Calculated properties

Task: estimate the r2SCAN+D4 result for 3C-SiC (110) in F-43m, No. 216 (12.3 Å film, hydrogen-capped).
Answer: theoretical smallest valence-to-conduction band gap at the same k-point 2.192 eV
Experimentally, bulk SiC (3C, F-43m) has a smallest direct gap of 6.0 eV (298 K).

Task: estimate the r²SCAN result for rock-salt TiN in Fm-3m, No. 225.
Answer: atomic volume 9 Å3/atom
Experimentally, it has a volume of 9.51 Å³/atom (diffraction).

Q: What does PBEsol give for the (0001) surface of hcp Cu in P63/mmc (16.6 Å film)?
A: The ⟨d_NN⟩ is 2.514 Å, the film thickness t from the outermost nuclear positions is 14.50 Å and the smallest interatomic separation is 2.514 Å.

Task: estimate the PBE+D3(BJ) result for a 2D sheet of GaInS2 in P-3m1, No. 164 (3 layers) (remark: doubtful).
Answer: conduction band minimum below the vacuum level 4.4 eV

Q: What does PBEsol give for Sn2Ge2SeS2Te in Pm, No. 6 (remark: doubtful: it includes the strain energy of another functional's geometry)?
A: The alloy formation enthalpy from the Pm parent compounds Sn2Ge2Se3Te and Sn2Ge2S3Te is 2.751 meV/atom.

Task: estimate the r²SCAN result for TiZrSi4 (110) in F222, No. 22 (8.6 Å film).
Answer: surface energy σ 2.0 J m-2

Q: What does PBE give for HfPtSi in Pnma?
A: The cell parameter a is 6.603 Å, the unit-cell parameter b is 3.904 Å and the lattice constant c is 7.580 Å.
Measurements on it find a = 6.549, b = 3.883, c = 7.506 Å (diffraction, on the paper's own axes).

Task: estimate the r²SCAN result for MgZnO2 in Pmc21.
Answer: atomic volume 12 Å3/atom

Task: estimate the PBE+D2 result for a 2D sheet of NbS2 in P-3m1, No. 164 (1 layer).
Answer: work function φ 5.3 eV

Q: What does HSE06 give for AlIn2As2Sb (010) in Imm2, No. 44 (8.6 Å film) (remark: doubtful: the k-points may have missed a band edge, or a crossing of bands)?
A: The conduction band minimum below the vacuum level is 3.7 eV.

Task: estimate the SCAN result for LiInO in P4/mmm, No. 123 (under -1.5% of biaxial strain in the (001) plane (on the ordered crystal's own axes)).
Answer: electronic density of states near the Fermi level (within about 0.4 eV) 0.149 states/eV per atom

Task: estimate the PBEsol result for a neutral Ti vacancy (site 1 of 2) in LiInTi2O6 in R3 (40-atom cell).
Answer: theoretical maximum gap around the Fermi energy 2.599 eV and theoretical electronic gap between occupied and empty levels 0.000 eV

Q: What does SCAN give for β-tridymite SiO2 in P63/mmc, No. 194 (remark: doubtful: it includes the strain energy of another functional's geometry)?
A: The heat of formation is -3.1 eV/atom.
Experiment gives SiO2 (alpha, P3121) a formation enthalpy of -3.1471 eV/atom (298 K).

Task: estimate the HSE06 result for wurtzite CdTe (10-10) (12.1 Å film).
Answer: conduction band minimum below the vacuum level 3.8 eV
Experiment gives CdTe (zinc blende, F-43m) an electron affinity of 4.3 eV.

Task: estimate the WC result for ZrHfSi2 (010) in P21/m, No. 11 (5.7 Å film).
Answer: work function φ 3.6 eV

Task: estimate the PET-OMAD-S+D3(BJ) (machine-learned potential) result for Zr3HfPb4S12 in Pm, No. 6.
Answer: atomic volume 21 Å3/atom

Q: What does PBE give for Cd8S4Se3Te in Pm?
A: The theoretical electronic gap between occupied and empty levels is 0.176 eV.

Q: What does r²SCAN give for LiZr (100) in P4/nmm, No. 129 (4.5 Å film)?
A: The electronic density of states near the Fermi level (within about 0.2 eV) is 0.974 states/eV per atom.

Q: What does MACE-MPA-0 (machine-learned potential) give for VWO4 (100) in Cmmm, No. 65 (6.6 Å film)?
A: The surface energy σ is 1.2 J m-2.

Q: What does PBE give for InCdNiLi in F-43m, No. 216?
A: The electronic density of states near the Fermi level (within about 0.2 eV) is 0.383 states/eV per atom and the average band velocity magnitude at E_F is 8.687 10⁵ m/s.

Q: What does PBEsol give for P replacing O (next to 2 Ir and 1 Ru) in IrRuO4 in Cmmm, No. 65 (under -1.5% of biaxial strain in the (100) plane ({110} on the underlying tetragonal axes), 1 in 16)?
A: The substitutional energy is 3.1 eV.

Task: estimate the AM05 result for Ni2LuGe2 (100) in I4/mmm, No. 139 (8.1 Å film).
Answer: electronic density of states near the Fermi level (within about 0.2 eV) 0.614 states/eV per atom

Task: estimate the PBEsol result for Pb replacing Sb in a sheet of InSbTe3 (14.3% Pb) (remark: doubtful: the average over energy may be far from the value at the Fermi level itself, and can even change the other way).
Answer: electronic density of states near the Fermi level (within about 0.4 eV) 0.204 states/eV per atom

Q: What does PBEsol give for neutral antisite Sn on the Hf sublattice in SnHfO4 in Cmmm, No. 65 (under -0.75% of biaxial strain in the (001) plane ({001} on the underlying tetragonal axes), 24-atom cell)?
A: The average outward relaxation of the first-neighbor shell around the defect is 0.004 Å and the maximum atomic displacement in the host lattice is 0.011 Å.

Task: estimate the LDA result for Au in Im-3m.
Answer: electronic density of states near the Fermi level (within about 0.2 eV) 0.235 states/eV per atom and average band velocity magnitude at E_F 16.63 10⁵ m/s

Q: What does PET-OMat-S (machine-learned potential) give for NiPtGeSi in P21/m, No. 11?
A: The bulk modulus K is 147 GPa.

Q: What does PBEsol give for a neutral N interstitial in A7 Sb (32-atom cell, from the pure elements)?
A: The defect formation enthalpy ΔH_f is 2.1 eV.

Task: estimate the HSE06 result for NbTaP2 in Imm2, No. 44 (remark: doubtful: the step to a band edge, which was taken from another method's bands, may not hold here).
Answer: theoretical E_gap 0.0 eV

Q: What does PBE give for neutral antisite Ta on the Y sublattice in M'-TaYO4 in P2/c, No. 13 (24-atom cell) (remark: doubtful)?
A: The largest local spin magnetic moment μ_spin is 0.501 μB.

Q: What does PBE+D3(BJ) give for a 2D sheet of Pt2SnS6 in P-31m, No. 162 (2 layers)?
A: The cleaving energy is 0.4 J m-2.

Task: estimate the SCAN result for Zr replacing Sc in GaSc2N3 in P-3m1, No. 164 (1 in 8).
Answer: theoretical maximum gap around the Fermi energy 1.084 eV and theoretical electronic gap between occupied and empty levels 0.000 eV

Q: What does HSEsol give for Cu3Co3S4Se2 in P3m1?
A: The largest local spin magnetic moment μ_spin is 2.090 μB.